Calculated properties

Na3Gd3ZnSb4 [Cmc21] by PBE+U -> maximum local spin moment 7.010 μB
CuPt-ordered In0.5Ga0.5Sb by DFT-PBEsol -> formation enthalpy -0.1 eV atom⁻¹
NaCuClI [P4/mmm] by DFT-PBE -> average volume per atom 25 Å3/atom
Au2AgSn [P-6m2] by DFT (LDA) -> density of states within about 0.2 eV of the Fermi energy 0.308 states/eV per atom, average vF 11.35 10⁵ m/s
diamond cubic Si [Fd-3m] by LAK -> average volume per atom 20 Å3/atom [observed: volume = 20.02 Å³/atom (298 K, diffraction)]
Cs2ScInBr6 [Fm-3m] by DFT-PBEsol -> theoretical electronic band gap 2.4 eV
GaAlAsSb [R3m] by SevenNet-l3i5 (machine-learned potential) -> formation enthalpy -0.3 eV atom⁻¹
B20 CoSi, (111)-plane biaxial strain: +2.4% by DFT-PBEsol -> a 4.433 angstrom, density ρ 6.640 g/cc, mean nearest-neighbour distance 2.306 angstrom, minimum distance from Si to its nearest neighbors 2.269 angstrom, maximum first-shell Si–neighbour separation r_max 2.790 angstrom, strain perpendicular to the (111) plane -1.630 % [observed: unstrained CoSi (FeSi type (B20), P213): a = 4.44 Å; unstrained CoSi (P213): density = 6.57 g/cm³]
InCu3O2 [P2] by DFT-PBE -> minimum distance from O to its nearest neighbors 1.842 angstrom, maximum first-shell O–neighbour separation r_max 1.889 angstrom
BiSbSTe2 [R3m], +1.2% biaxial strain in the (0001) plane by DFT (LDA) -> reciprocal of the direction-averaged inverse hole effective mass 0.171 mₑ
HgZnS2 [P2] by HSE06@PBE -> theoretical electronic band gap 1.2 eV
L12 NbRu3 [Pm-3m], at 7.5 GPa by PET-OMAD-S (machine-learned potential) -> bulk modulus K 307 GPa
Cu2GaAlO4 [C2/m], -1.5% biaxial strain in the (001) plane by DFT-PBE -> a 11.43 angstrom, b-axis lattice constant 2.901 angstrom, lattice constant c 5.161 angstrom, density ρ 5.627 g/cc, mean nearest-neighbour distance 1.880 angstrom, minimum distance from Ga to its nearest neighbors 1.982 angstrom
TiO2 [Pbcn], on the lattice of SnO2 by hybrid DFT (HSE06) -> theoretical electronic band gap 3.6 eV [observed: TiO2 (Pbcn): band gap = 3.18 eV (powder, nanostructure, valence-loss EELS and UV-VIS diffuse reflectance)]
K3Na3Au6As4 [Cm] by mBJ (remark: doubtful) -> conduction-band effective mass 0.24 mₑ
Ni4AgCuSn2 [R-3m] by PET-OMat-S (machine-learned potential) -> formation enthalpy -0.1 eV atom⁻¹
ordered WS1.25Se0.75 [P3m1] by GFN1-xTB (tight binding) -> average volume per atom 18 Å3/atom
TaCrN2 [P-6m2], at 6 GPa by AM05 -> density of states within about 0.2 eV of the Fermi energy 0.652 states/eV per atom, average vF 2.193 10⁵ m/s, degree of spin polarisation around EF 51.60 %, maximum local spin moment 0.676 μB
YAl4BN6 [P3m1], at 6 GPa by DFT (LDA) -> theoretical minimum direct band gap 2.638 eV
ordered Al0.25Ga0.75Sb [P-43m] by DFT-PBE -> theoretical minimum direct band gap 0.316 eV
cubic CdF2, at 12 GPa by DFT-PBEsol -> conduction-band effective mass 0.38 mₑ [observed: CdF2 (Fm-3m) at ambient pressure: electron mass = 0.4 m_e]
Ga2AlSb3 [C2/m], (001)-plane biaxial strain: +1% by DFT (r2SCAN) -> a 6.045 angstrom, b-axis lattice constant 5.756 angstrom, lattice constant c 8.138 angstrom, density ρ 6.274 g/cc, mean nearest-neighbour distance 2.878 angstrom, minimum distance from Sb to its nearest neighbors 2.878 angstrom
Pd7Ga3 [C2/m], (001)-plane biaxial strain: -3% by DFT-PBE (remark: doubtful: the average over energy may be far from the value at the Fermi level itself, and can even change the other way) -> density of states within about 0.2 eV of the Fermi energy 0.286 states/eV per atom
La2PbHfO6 [P4/mmm] by TPSS (remark: doubtful: it includes the strain energy of another functional's geometry) -> formation enthalpy -2.4 eV atom⁻¹
RbAu4Cd6 [P-6m2] by PET-OMat-S (machine-learned potential) -> wavenumber of the lowest-lying optical phonon at the Brillouin zone centre (negative if imaginary) 33.35 cm^-1
CoTi [Pm-3m], at 6 GPa by EAM (force field) -> average volume per atom 14 Å3/atom
Sn5Si7 [Cm] by PET-OMat-S (machine-learned potential) -> average volume per atom 26 Å3/atom
SnGeSi [Cm], (100)-plane biaxial strain: +2.4% by optB88-vdW -> theoretical electronic band gap 0.0 eV
MoSeTe, ultrathin sheet, strained +1% along both in-plane axes by LAK -> total energy per atom referenced to zero strain 2.477 meV per atom, average in-plane stress (tensile positive) 1.125 N/m
Y2TaNbO8 [P2], at 8 GPa by PBE0@PBE -> theoretical minimum direct band gap 6.623 eV
Zr2TiGeO8 [Cm], (100) biaxial strain, ε∥ = +3%, ε⊥ = 0 by rigid-ion Morse (force field) -> total energy per atom referenced to zero strain 28.08 meV per atom, ⟨σ∥⟩ (tension positive) 10.34 GPa
Ni3Cd3Te4 [Pm] by DFT (LDA) (remark: doubtful: it includes the strain energy of another functional's geometry) -> formation enthalpy 0.0 eV atom⁻¹